First-principles data

- inverse Heusler Fe2CoGa: BEEF-vdW ΔH_f -0.13 eV/atom
- rhombohedral NdAlO3: r²SCAN ΔH_f -3.58 eV/atom [observed: formation enthalpy = -1794.1 kJ/mol (perovskite, 298 K)]
- rock-salt EuSe: rev-vdW-DF2 ΔH_f -2.10 eV/atom [observed: formation enthalpy = -450.4 kJ/mol, or -2.334 eV/atom (298.15 K, derived from mean atomisation enthalpy, Knudsen effusion mass spectrometry)]
- orthorhombic CsPbBr3: r2SCAN+rVV10, corrected for spin-orbit coupling ΔH_f -1.42 eV/atom
- GaNb4S8 in F-43m: rVV10 ΔH_f -1.07 eV/atom
- cubic Laves phase LaRh2: PBE ΔH_f -0.68 eV/atom
- rock-salt MgS in Fm-3m, #225: OFR2 ΔH_f -1.53 eV/atom [observed: formation enthalpy = -346 kJ/mol (298.15 K)]
- FeB-type YPt: HSE06 ΔH_f -1.36 eV/atom [observed: formation enthalpy = -208 kJ/mol (powder, direct synthesis calorimetry at 1473 K)]
- La4FeSb2Se10 in Pbcm, #57: r2SCAN0 ΔH_f -1.67 eV/atom
- full-Heusler Ru2TiSi: AM05 ΔH_f -0.94 eV/atom
- NdGaO3 in Pnma, #62: r2SCAN+D3 ΔH_f -2.98 eV/atom
- double perovskite Cs2TlAgBr6: r²SCAN ΔH_f -1.22 eV/atom
- Mo2N in I41/amd, #141: BEEF-vdW ΔH_f -0.20 eV/atom [observed: formation enthalpy = -69.61 kJ/mol, or -0.2405 eV/atom (powder, 298 K, combustion calorimetry)]
- V5Ge3 in I4/mcm, #140: OFR2 ΔH_f -0.39 eV/atom [observed: formation enthalpy = -331.8 kJ/mol (tetragonal, 298 K)]
- CaGeO3 perovskite in Pnma: r²SCAN ΔH_f -2.47 eV/atom [observed: CaGeO3 (triclinic, P-1): formation enthalpy = -1285.3 kJ/mol (298 K)]
- Rb5Li6B11O22 in C2, #5: PBEsol ΔH_f -2.39 eV/atom